Calculated properties

At the r²SCAN+rVV10 level, K$_4$CdZnS$_4$ (space group I$\bar{4}$, no. 82) shows a V/N of 26 Å³ per atom.
At the r²SCAN+U level, InVO$_3$ (space group Cc, no. 9) shows a V/N of 11 Å³ per atom.
At the DFT-r2SCAN level, Sr4Zn3F14 (space group P-62m) shows a V/N of 13 Å³ per atom. In experiments on Sr4Zn3F14 (Cm), the volume is 13.49 Å³/atom (294 K, diffraction).
According to r²SCAN+rVV10, CuIn$_2$Br$_3$ (space group Cmcm, no. 63) has a net magnetic moment μ of 0.0 Bohr magnetons per atom.
According to DFT-r2SCAN, Bi$_2$Ti$_2$O$_7$ (space group Fd$\bar{3}$m, no. 227) has a V/N of 12 Å³ per atom.
At the DFT-r2SCAN level, Sc$_4$B$_3$C$_4$ (space group Cmmm, no. 65) shows a B$_0$ of 153 GPa.
According to r²SCAN+U, Cs$_2$PbMnF$_6$ (space group R$\bar{3}$m, no. 166) has a V/N of 19 Å³ per atom.
At the DFT-r2SCAN level, Th$_2$Ni$_3$P$_4$ (space group P$\bar{4}$m2, no. 115) shows a net magnetic moment μ of 0.0 Bohr magnetons per atom.
At the r²SCAN+rVV10 level, TlOCl (space group R-3m) shows a density ρ of 7.53 g/cm^3, a signed distance to the hull of all other phases (positive above) of -2 meV atom⁻¹ and a cohesive energy of 3.06 eV atom⁻¹.
According to r²SCAN+rVV10, K$_2$PtSe$_6$ (space group C2/c, no. 15) (no spin) has a density ρ of 4.63 g/cm^3 and a cohesive energy of 3.28 eV atom⁻¹.
According to DFT-r2SCAN, CaC$_2$ (space group Pnma, no. 62) has a heat of formation of -0.1 eV atom⁻¹. Measurements on CaC2 (C11, I4/mmm) find a formation enthalpy of -59.8 kJ/mol (298 K).
At the r²SCAN+rVV10 level, SBr$_4$ (space group Fdd2, no. 43) shows a V/N of 28 Å³ per atom.